Computed values

| formula | space group | system | measured | theory | result |
|---|---|---|---|---|---|
| BaLuInO4 | Pnma | - | - | r²SCAN+rVV10 | calculated density 8.10 g cm⁻³; energy relative to the most stable decomposition products 4 meV atom⁻¹; cohesive energy 5.92 eV/atom |
| cubic perovskite O$_3$PaRb | - | (100) facet | - | r²SCAN+rVV10 | ionization energy 4.18 eV |
| Ni$_2$SiZr | Fm$\bar{3}$m, No. 225 | - | - | GGA-PBE | magnetic moment 0.00 μB/atom |
| Mo$_5$S$_{13}$Ti$_2$ | R3, No. 146 | - | - | r2SCAN meta-GGA | atomic volume 18.1 A^3/atom |
| Ag$_{11}$Sb | P$\bar{3}$m1, No. 164 | (10$\bar{1}$0) facet | - | r2SCAN meta-GGA | work function Φ 4.31 eV |
| BiCuLaSb | P4/nmm, No. 129 | - | - | r2SCAN meta-GGA | atomic volume 26.1 A^3/atom |
| scheelite-type cesium pertechnetate | I4$_1$/a, No. 88 | - | - | GGA-PBEsol | E$_{form}$ -1.76 eV/atom |
| CuAlS$_2$ containing 10^19.3 Be atoms/cm³, grown at 925 °C, anion richness 1 (0 = anion-poor, 1 = anion-rich) and copper share 1 | - | - | - | VASP (PBEsol with hybrid band edges) | decimal logarithm of the hole number density per cubic centimetre 14.80; log10 of the compensating charge density in e/cm³ 19.22; dopant supersaturation -0.258 eV |
| Ge(CF)$_2$Cl$_2$ at a reaction temperature of 130 °C | - | - | - | B3LYP-D3(BJ) energies with OrbMol vibrations in transition-state theory | common logarithm of the selectivity for the oxide surface -4.20 |
| orthorhombic perovskite sodium magnesium hydride | - | - | - | r2SCAN meta-GGA | calculated density 1.52 g cm⁻³; energy relative to the most stable decomposition products -16 meV atom⁻¹; cohesive energy 2.26 eV/atom |
| InLaNi | P$\bar{6}$2m, No. 189 | compare: structure | - | RPBE against the same structure | RPBE energy above the lower-energy polymorph in the attempt's report 16 meV atom⁻¹ |
| MgAl$_2$S$_4$ (magnesium thioaluminate) | R$\bar{3}$m, No. 166 | - | - | a hybrid's calculation of manganese's light (HSE06 ΔSCF on r²SCAN+U's structure, scaled to measurement) | photon energy of Mn(II) emission 1.54 eV |
| AuBiPd$_6$ | P4/mmm, No. 123 | (112) facet | - | PET-MAD, on a structure that it relaxed and DFT didn't | ΔE$_{ads}$ of O* (MLFF energy, MLFF-optimised geometry) 1.52 eV; E$_{ads}$(OH) from MLIP relaxation 0.50 eV; ΔE$_{ads}$(O) − ΔE$_{ads}$(OH) (MLIP energies, MLIP-relaxed geometry) 1.02 eV |
| PRhY | P$\bar{6}$2m, No. 189 | - | - | GGA-PBE | magnetic moment 0.00 μB/atom |
| Ba$_2$NbNiO$_6$ | Fm$\bar{3}$m, No. 225 | - | - | r2SCAN meta-GGA | maximum on-site magnetic moment 1.10 Bohr magnetons; magnetization 0.09 T; unsigned degree of spin polarisation at E$_F$ 100 %; min(E$_{non}$-FM) − E$_{FM}$ 6 meV per magnetic atom |
| Na$_2$SeO$_4$ (sodium selenate) | Fddd, No. 70 | - | - | DD-r²SCANH with spin-orbit coupling | difference between the lowest direct and fundamental band gaps (E$_{dir}$ − E$_g$) in DD-r2SCANH 0.08 eV |
| Ca$_2$Li$_2$O$_3$ | Immm, No. 71 | - | - | r2SCAN meta-GGA | atomic volume 12.0 A^3/atom |
| AlO$_2$Tl | Ima2, No. 46 | - | AlO2Tl (R-3m): volume = 14.90 Å³/atom (diffraction) | HSE06 hybrid DFT | atomic volume 15.1 A^3/atom |
| Al$_{12}$CaO$_{27}$Si$_4$ | P$\bar{3}$, No. 147 | - | - | r2SCAN meta-GGA | atomic volume 8.9 A^3/atom |
| CuHf$_2$Sb$_3$ | P$\bar{4}$m2, No. 115 | - | - | r2SCAN meta-GGA | calculated density 10.02 g cm⁻³; energy relative to the most stable decomposition products 53 meV atom⁻¹; cohesive energy 4.44 eV/atom; total density of states (TDOS) at E$_F$ 0.49 per eV per atom |
| AcRh | Pm$\bar{3}$m, No. 221 | (210) facet | - | GGA-PBE | surface formation energy 0.73 J m⁻² |
| Co$_7$Ga$_{16}$Hf$_6$ | Fm$\bar{3}$m, No. 225 | - | - | r2SCAN meta-GGA | atomic volume 14.6 A^3/atom |
| P impurity in strained Si(001) under Sb (ε = −3.5%, Δμ_Sb = −0.02 eV) | - | - | - | Our DFT code (r²SCAN) | surface energy (E$_{surf}$) 0.363 J m⁻²; potential for clearing -0.966 eV; distance to the nearest phase boundary 0.95 eV; segregation energy E$_{seg}$ -0.393 eV |
| SrPt | Cmcm | - | - | r²SCAN+rVV10 | atomic volume 25.9 A^3/atom |